First-principles data

According to DFT (r2SCAN), N substituting for C in TiV2C2 (Immm) (12.5% N) has an a-axis lattice constant of 2.989 Å, a length of lattice vector b of 3.996 Å, a lattice constant c of 9.197 Å, a doped-site bond distance d$_{avg}$, averaged over the 6 nearest neighbours of 2.039 Å and a relative change in volume per atom of -0.623 %.

At the DFT (r2SCAN) level, a substitutional arsenic impurity at the tin site (As$_\text{Sn}$) in stannite Cu$_2$CdSnS$_4$ (No. 121) (1 in 4) shows an a-axis lattice constant of 5.573 Å, a lattice constant c of 10.85 Å, a doped-site bond distance d$_{avg}$, averaged over the 4 nearest neighbours of 2.399 Å and a relative change in volume per atom of -0.611 %.

At the DFT (r2SCAN) level, the Sr-Zn-Ga compound SrZnGa (No. 44) shows an a-axis lattice constant of 4.628 Å, a length of lattice vector b of 7.665 Å, a lattice constant c of 7.957 Å, a D$_{calc}$ of 5.241 g/cm3, a mean NN distance of 2.851 Å and a min. internuclear distance of 2.670 Å.

At the hybrid DFT (HSE06) level, the potassium platinum bromide K$_2$PtBr$_4$ (No. 123) shows an a-axis lattice constant of 7.475 Å and a lattice constant c of 4.424 Å. When it is measured, a = 7.35, c = 4.326 Å (cell quoted from ICSD 6063).

According to DFT (r2SCAN), Sc3In2AlN6 (Amm2) has an a-axis lattice constant of 4.508 Å, a length of lattice vector b of 4.513 Å and a lattice constant c of 13.45 Å.

According to DFT (r2SCAN), the Hf-Zr compound Hf$_7$Zr$_3$ (No. 71) has an a-axis lattice constant of 4.879 Å, a length of lattice vector b of 6.226 Å, a lattice constant c of 14.80 Å, a D$_{calc}$ of 11.25 g/cm3, a mean NN distance of 2.962 Å and a min. internuclear distance of 2.833 Å.

According to DFT (r2SCAN), a substitutional zirconium impurity at the gold site (Zr$_\text{Au}$) in beta-Ti$_3$Au (12.5% Zr) has an a-axis lattice constant of 5.112 Å, a doped-site bond distance d$_{avg}$, averaged over the 12 nearest neighbours of 2.904 Å and a relative change in volume per atom of 1.464 %.

At the DFT (r2SCAN) level, Ag1 S1 Sc1 Se2 Sr1 (No. 63) shows an a-axis lattice constant of 4.052 Å, a length of lattice vector b of 13.46 Å and a lattice constant c of 10.15 Å.

According to DFT (r2SCAN), a substitutional silver impurity at the vanadium site (Ag$_\text{V}$) in C15 Laves phase TaV$_2$ (1 in 16) has an a-axis lattice constant of 7.127 Å, a doped-site bond distance d$_{avg}$, averaged over the 6 nearest neighbours of 2.592 Å and a relative change in volume per atom of 1.032 %.

According to r2SCAN+rVV10, Se substituting for C in rhombohedral graphite (C) (R-3m) (1 in 50) has an a-axis lattice constant of 2.471 Å and a lattice constant c of 10.52 Å.

According to DFT (PBEsol), CoPtNiAl (R3m) has an a-axis lattice constant of 2.695 Å, a lattice constant c of 24.01 Å, a D$_{calc}$ of 11.21 g/cm3, a mean NN distance of 2.474 Å and a min. internuclear distance of 2.418 Å.

At the DFT (r2SCAN) level, the zirconium sulfide Zr$_2$S$_3$ (No. 148) shows an a-axis lattice constant of 6.270 Å, a lattice constant c of 18.59 Å, a D$_{calc}$ of 4.386 g/cm3, a mean NN distance of 2.594 Å and a min. internuclear distance of 2.591 Å. In experiments on Zr2S3 (phase not stated), the density is 4.29 g/cm³.

According to DFT (r2SCAN), CuIn2S2Se2 (C2) has an a-axis lattice constant of 7.763 Å, a length of lattice vector b of 11.43 Å and a lattice constant c of 5.505 Å.

At the DFT (r2SCAN) level, C substituting for N (site 1 of 3) in In2NP (P3m1) (1 in 9) shows an a-axis lattice constant of 3.828 Å, a lattice constant c of 19.27 Å, a doped-site bond distance d$_{avg}$, averaged over the 4 nearest neighbours of 2.237 Å and a relative change in volume per atom of 0.162 %.

At the DFT (r2SCAN) level, Mn2YB2 (I4/mmm, tetragonal) shows an a-axis lattice constant of 3.590 Å and a lattice constant c of 9.967 Å.

According to DFT (r2SCAN), a substitutional selenium impurity at the bromine site (Se$_\text{Br}$) in Ac1 Br1 O1 (No. 129) (12.5% Se) has an a-axis lattice constant of 4.305 Å, a lattice constant c of 7.639 Å, a doped-site bond distance d$_{avg}$, averaged over the 18 nearest neighbours of 3.703 Å and a relative change in volume per atom of 0.417 %.

At the DFT (r2SCAN) level, the La-Pd-Sn compound La$_4$PdSn$_3$ (No. 25) shows an a-axis lattice constant of 4.570 Å, a length of lattice vector b of 4.602 Å and a lattice constant c of 11.76 Å.

According to DFT (r2SCAN), a substitutional bromine impurity at the sulfur site (Br$_\text{S}$) (3-fold site) in tantalum aluminum sulfide Ta$_4$AlS$_8$ (No. 216) (3.12% Br) has an a-axis lattice constant of 9.994 Å, a doped-site bond distance d$_{avg}$, averaged over the 3 nearest neighbours of 2.571 Å and a relative change in volume per atom of 0.534 %.

At the r2SCAN+D3(BJ) level, a substitutional sulfur impurity at the tellurium site (S$_\text{Te}$) (site 5 of 5) in hafnium titanium telluride HfTi$_4$Te$_{10}$ (No. 164) (1 in 30) shows an a-axis lattice constant of 3.812 Å, a lattice constant c of 32.77 Å, a doped-site bond distance d$_{avg}$, averaged over the 3 nearest neighbours of 2.418 Å and a relative change in volume per atom of -0.799 %.

At the hybrid DFT (HSE06) level, a substitutional silver impurity at the cadmium site (Ag$_\text{Cd}$) in magnesium cadmium zinc oxide MgCd$_3$Zn$_2$O$_6$ (No. 146) (1 in 12) shows an a-axis lattice constant of 5.866 Å, a lattice constant c of 16.86 Å, a doped-site bond distance d$_{avg}$, averaged over the 4 nearest neighbours of 2.178 Å and a relative change in volume per atom of -0.466 %.

According to hybrid DFT (HSE06), C1 F1 Fr1 O3 Pb1 (No. 187) has an a-axis lattice constant of 5.472 Å, a lattice constant c of 5.073 Å, a D$_{calc}$ of 6.429 g/cm3, a mean NN distance of 1.908 Å and a min. internuclear distance of 1.282 Å.

According to DFT (r2SCAN), Pd9Al2Bi (P4/mmm) has an a-axis lattice constant of 3.965 Å and a lattice constant c of 11.75 Å.

According to DFT (r2SCAN), Nb6Mo5Rh (C2/m) has an a-axis lattice constant of 7.855 Å, a length of lattice vector b of 13.64 Å and a lattice constant c of 4.537 Å.

According to hybrid DFT (HSE06), a substitutional nickel impurity at the magnesium site (Ni$_\text{Mg}$) in magnesium vanadium oxide MgVO$_3$ (No. 63) (1 in 6) has an a-axis lattice constant of 5.271 Å, a length of lattice vector b of 10.02 Å, a lattice constant c of 5.225 Å, a doped-site bond distance d$_{avg}$, averaged over the 5 nearest neighbours of 2.013 Å and a relative change in volume per atom of -0.141 %.

According to rVV10, Sn substituting for Bi (site 4 of 4) in Bi4STe5 (P1) (1 in 12) has an a-axis lattice constant of 4.418 Å, a length of lattice vector b of 7.634 Å, a lattice constant c of 10.53 Å, a doped-site bond distance d$_{avg}$, averaged over the 6 nearest neighbours of 3.167 Å and a relative change in volume per atom of -1.093 %.

At the DFT (r2SCAN) level, anatase TiO$_2$ shows an a-axis lattice constant of 3.786 Å and a lattice constant c of 9.591 Å. As measured, it has a = 3.785, c = 9.513 Å (anatase, powder, diffraction database).

At the DFT (PBEsol) level, Au5Cu4Ga2 (C2/m) shows an a-axis lattice constant of 8.766 Å, a length of lattice vector b of 3.859 Å, a lattice constant c of 9.805 Å, a D$_{calc}$ of 14.16 g/cm3, a mean NN distance of 2.631 Å and a cell angle beta (conventional cell) of 102.9 deg.

According to DFT (r2SCAN), Y2Cu3Si (Pmm2) has an a-axis lattice constant of 3.677 Å, a length of lattice vector b of 4.106 Å and a lattice constant c of 7.301 Å.

At the DFT (r2SCAN) level, Cd7 Se3 Te4 (No. 1) shows an a-axis lattice constant of 4.520 Å, a length of lattice vector b of 7.808 Å and a lattice constant c of 13.47 Å.

According to DFT (r2SCAN), the Mn_{Ir} defect in Bi2IrMg6 (P31m) (substitution level 1/6) has an a-axis lattice constant of 8.039 Å, a lattice constant c of 3.691 Å, a doped-site bond distance d$_{avg}$, averaged over the 9 nearest neighbours of 2.839 Å and a relative change in volume per atom of 0.479 %.

At the DFT (PBEsol) level, a (100) film of Ca2Au2Al (about 15 Å thick (on the ordered crystal's own axes)) shows an a-axis lattice constant of 5.798 Å, a length of lattice vector b of 7.890 Å, a mean NN distance of 2.762 Å and a geometric thickness (center to center of the outermost atoms) of 12.91 Å.

At the DFT (r2SCAN) level, Ni3GeSi2 (P21/m) shows an a-axis lattice constant of 5.702 Å, a length of lattice vector b of 3.155 Å, a lattice constant c of 7.945 Å, a D$_{calc}$ of 7.088 g/cm3, a mean NN distance of 2.337 Å and a cell angle beta (conventional cell) of 91.74 deg.